Simulation summary

compound  space group  case  experiment  method  remark  ΔHf [eV per atom]
SrCaC2O6  No. 26  -  -  DFT (PBE)  -  -2.31
ordered Ta0.5Nb1.5Mo  No. 164  -  -  DFT (PBEsol)  -  -0.08
Td-tungsten telluride  -  -  formation enthalpy = -38 kJ/mol (single crystal, 298.15 K, fluorine combustion calorimetry)  DFT (LDA)  doubtful: it includes the strain energy of another functional's geometry  -0.11
CsCl-type MgSc  -  -  -  SevenNet-0 (machine-learned potential)  -  -0.06
Ti3Nb2Ru5  No. 10  -  -  AM05+SOC  doubtful: it includes the strain energy of another functional's geometry  -0.48
Sr3As4  Fdd2  -  -  PBE+D3  doubtful: it includes the strain energy of another functional's geometry  -1.00
CuNi2I6  No. 12  -  -  WC  not the ground state; doubtful: it includes the strain energy of another functional's geometry  -0.30
Hf4TaVNb2N8  No. 42  -  -  MACE-MPA-0 (machine-learned potential)  -  -1.42
lithium tantalate  No. 12  -  LiTaO3 (rhombohedral, R3c): formation enthalpy = -1416 kJ/mol (powder, 298 K, oxide melt solution calorimetry with thermochemical cycle)  DFT (PBE)  doubtful: it includes the strain energy of another functional's geometry  -2.66
NbWTe4  No. 8  -  -  DFT (r2SCAN)  doubtful: it includes the strain energy of another functional's geometry  -0.27
Sc3In4GaBAl3N12  P3  -  -  PET-OMat-S (machine-learned potential)  -  -0.77
Zn3CdS3Se  No. 38  -  -  DFT (PBE)  -  -0.72
Ag3Al4  C2/m  -  -  MACE-MPA-0 (machine-learned potential)  -  -0.05
VSnSe4  No. 12  -  -  DFT (LDA)  doubtful: it includes the strain energy of another functional's geometry  -0.43
CsGaS2-mC16  -  -  -  PET-OMAD-S (machine-learned potential)  -  -1.09
La2NbCrGe6  No. 164  -  -  DFT (PBEsol)  -  -0.58
HfZrSi2O8  No. 44  -  -  MACE-MPA-0 (machine-learned potential)  -  -3.02
Cu5PdP2As2  No. 42  -  -  PET-OMAD-S (machine-learned potential)  -  0.06
ordered Zr0.25Ti0.75N  No. 12  -  -  DFT (PBEsol)  -  -1.92
γ-titanium aluminide  No. 123  -  formation enthalpy = -72.7 kJ/mol  DFT (PBE)  -  -0.41
YTaMo3W  No. 160  -  -  MACE-MPA-0 (machine-learned potential)  -  0.09
Zn5S3SeTe  No. 44  -  -  DFT (r2SCAN)  -  -0.84
Li2SeS  P63mc  -  -  DFT (PBEsol)  -  -0.92
ZrCo6Si4Ge2  No. 156  -  -  DFT (LDA)  -  -0.61
Ge2SnSi3N8  No. 8  -  -  DFT (PBE)  -  -0.25
PbAs2Se2Te2  No. 166  two-dimensional structure, 1-layer  -  DFT (LDA)  doubtful: it includes the strain energy of another functional's geometry  -0.11
CaC2-II  C2/c  -  CaC2 (C11, I4/mmm): formation enthalpy = -59.8 kJ/mol (298 K)  PET-OMat-S (machine-learned potential)  -  -0.08
Ta2Co  No. 140  -  -  DFT (PBEsol)  -  -0.27
NbNi3  No. 59  -  formation enthalpy = -127.2 kJ/mol (powder, calorimetry)  PET-OMat-S (machine-learned potential)  -  -0.29
Zr2CN  No. 166  -  -  DFT (LDA)  doubtful: it includes the strain energy of another functional's geometry  -1.59
NaNCO  No. 160  -  formation enthalpy = -405 kJ/mol (298.15 K, critically evaluated thermochemical data)  DFT (LDA)  -  -1.06
antifluorite potassium chloroplatinate  -  -  formation enthalpy = -1229.3 kJ/mol (298 K)  PET-OMat-S (machine-learned potential)  -  -1.41